ZnHg₃Se₄ (R3m) (+2% biaxial strain in the (11-20) plane) was studied in MACE-MPA-0 (machine-learned potential), where its volume equals 29.8 Å³ per atom.

Within r2SCAN, Co₄La₂Sb₃As (Amm2) is found to have a density of states within about 0.4 eV of the Fermi level of 0.472 states/eV per atom, a spin polarisation near the Fermi level of -15.40 %, a highest zone-centre vibration of the computed cell of 261.4 cm⁻¹, a largest spin moment on one atom of 1.069 μB and an energy of mixing from LaCo2As2 and LaCo2Sb2 in the I4/mmm structure of 6.474 meV/atom.

Experimentally, KCN (Fm-3m) has a formation enthalpy of -112.5 kJ/mol (298 K). antiferroelectric potassium cyanide was studied in optB88-vdW, where its energy of formation equals -0.44 eV per atom.

Within r²SCAN+SOC, TiAg₄GeS₆ (P1) is found to have a volume of 22.4 Å³ per atom.

fct PtCo was studied in BEEF-vdW, where its lowest optical phonon at the zone centre (negative if imaginary) equals 149.9 cm⁻¹.

TaZr₂N₃ (Immm) was studied in HSE06, where its density of states within about 0.2 eV of the Fermi level equals 0.294 states/eV per atom.

ZnCd₂S₂Te (Imm2) was studied in Stillinger-Weber (force field), where its volume equals 25.9 Å³ per atom.

Y₄MgSe₇ (Cm) (+3% uniaxial strain along [010]) was studied in PBEsol, where its computed band gap equals 0.65 eV.

ZnCu₂Sc₂ (Immm) was studied in MACE-MPA-0 (machine-learned potential), where its volume equals 17.1 Å³ per atom.

Al₃Zn₃Cu₃Ni₂Co (Cmm2) was studied in HSE06, where its computed band gap equals 0.00 eV.

Sc₂Y₂CSb₂ (I4/mmm) was studied in PBEsol, where its elastic constant C33 equals 178.4 GPa, its elastic constant C44 equals 27.37 GPa, its Poisson's ratio (Hill average) equals 0.265, its longitudinal speed of sound in a polycrystal equals 5.155 km/s, its transverse speed of sound in a polycrystal equals 2.916 km/s and its elastic Debye temperature equals 345.4 K.

Experiment gives unstrained GeO2 (P42/mnm) an electronic permittivity of 4.4 (along c). Experiment gives unstrained GeO2 (quartz, P3121) a refractive index of 1.735. α-quartz germanium oxide (P3₁21) (-0.8% uniaxial strain along [1-100]) was studied in r2SCAN, where its lowest optical phonon at the zone centre (negative if imaginary) equals 121.3 cm⁻¹, its mean electronic relative permittivity equals 2.957 and its long-wavelength refractive index (mean over directions) equals 1.720.

Within LDA, CoPt8 (I4/mmm) is found to have a density of states within about 0.2 eV of the Fermi level of 1.463 states/eV per atom, a spin polarisation near the Fermi level of -33.64 % and a largest spin moment on one atom of 1.968 μB.

Within r2SCAN, TiPbF₆ (Fm3̄m) (remark: without LO-TO splitting) is found to have a top optical phonon of 633 cm⁻¹.

Sb₃Te₂ (R3̄m) was studied in r2SCAN, where its volume equals 32.4 Å³ per atom.

Within EAM (force field), AlMg₃ (Fmmm) is found to have a highest zone-centre vibration of the computed cell of 300.8 cm⁻¹.